| Formula | Symmetry | System | Theory | Remark | Result | experimental value |
|---|---|---|---|---|---|---|
| CaFeOS | Cmc2_1, #36 | under 8 GPa | PBE0 | - | net spin moment 0.00 Bohr magnetons per atom | - |
| ZrSiC2 | P6_3mc, #186 | - | PBEsol | - | atomic volume 13.2 Å^3/atom | - |
| TaHf2C3 | P-3m1, #164 | - | MS2 | - | electronic density of states near the Fermi level (within about 0.2 eV) 0.219 states/eV per atom | - |
| LiLaIn6 | P4/mmm, #123 | +2% [110] uniaxial strain | MACE-MPA-0 (machine-learned potential) | - | lowest zone-center optical phonon frequency (negative if imaginary) 44.00 1/cm | - |
| LaYGa2O6 | R32, #155 | - | PBEsol | - | atomic volume 11.3 Å^3/atom | - |
| SnWO5 | Cc | -1% uniaxial strain along [010] | AM05 | doubtful | CBM effective mass 1.38 m₀ | - |
| CoAg2Al5 | P-3m1 | +1.6% uniaxial strain along [0001] | PBE | - | atomic volume 15.8 Å^3/atom | - |
| Hf3Zr2Se10 | P-3m1, #164 | - | MACE-MPA-0+D3(BJ) (machine-learned potential) | - | atomic volume 24.2 Å^3/atom | - |
| cubic antiperovskite Ca3PbO | - | -1% [110] uniaxial strain | r2SCAN | - | lowest zone-center optical phonon frequency (negative if imaginary) 95.82 1/cm | - |
| BiSbSe3 | - | sheet, +1% in-plane biaxial strain | SCAN | - | calculated E_g (direct) 0.951 eV | - |
| bismuth-IV | - | +1.5% equibiaxial strain in (100) | PBEsol | - | atomic volume 31.2 Å^3/atom | unstrained Bi (R-3m): volume 35.39 Å³/atom (diffraction) |
| In2TeSe | R3m, #160 | - | PBE+D3(BJ) | without LO-TO splitting | maximum zone-center phonon frequency (no LO-TO splitting) 209 1/cm | - |
| NbVO4 | Cmmm | - | rSCAN | not the ground state | largest on-site spin moment 1.521 μ_B | - |
| Ga3Al2As2Sb3 | Imm2 | - | PBE+D3 | - | atomic volume 27.1 Å^3/atom | - |
| HfSn3S3Se5 | Pm | - | SevenNet-0+D3(BJ) (machine-learned potential) | - | atomic volume 24.2 Å^3/atom | - |
| Gd6Os7Al16 | Fm-3m, #225 | - | PBE+U | - | a-axis lattice constant 12.71 Å | - |